Computed values

Lu2Cu2SrPbS6 (Amm2, #38), +1.5% uniaxial strain along [100], other dimensions held | HSE | calculated band gap E_g 2.57 eV
Hf2ZrSnS8 (P1, #1) | rev-vdW-DF2 | calculated band gap E_g 0.20 eV
Pt5Cu3 (Cmmm, #65) | HSE12s | calculated band gap E_g 0.00 eV
Y2ScInN4 (Fmmm, #69) | HSE | calculated band gap E_g 1.88 eV
Sn3Ge2Si3 (P3m1, #156), at 1 GPa | HSE | calculated band gap E_g 0.00 eV
As2S2Se (R3m), +1% biaxial strain in the (0001) plane | HSE06+D3 | calculated band gap E_g 1.09 eV [experiment: unstrained As2S2Se (amorphous): optical gap = 1.79 eV (298 K, photon energy where absorption coefficient is about 8 cm-1, optical transmission)]
ScIrCoGe (F-43m, #216), at 10 GPa | PBEsol+DMFT | calculated band gap E_g 0.00 eV
Ga2PAs (Cm, #8), +3% biaxial strain in the (010) plane | LDA | calculated band gap E_g 0.42 eV [experiment: unstrained Ga2PAs (alloy, F-43m): band gap = 2.0 eV (300 K)]
Ta3O8 (Pmma, #51), -1.5% uniaxial strain along [010] | r²SCAN | calculated band gap E_g 0.00 eV
C15 TaV2 | PBEsol+DMFT | calculated band gap E_g 0.00 eV [experiment: band gap = 0 eV (C-15, a metal, no gap)]
Sc4Ta3NbO16 (C2, #5) | HSE | calculated band gap E_g 5.02 eV
Ge2Ga2Te5 (P-3m1), -1% biaxial strain in the (0001) plane | rev-vdW-DF2 | calculated band gap E_g 0.00 eV